DFT results

In experiments on Ag8SnSe6 (Pmn21), the band gap is 0.8 eV (powder, optical absorption). We ran r²SCAN0 on Ag8SnSe6 in Pmn21 (remark: it relaxed far from the starting structure) and found that its computed band gap is 1.64 eV. When gamma-CsPbI3 in Pnma is calculated with rev-vdW-DF2, the computed band gap is 1.82 eV.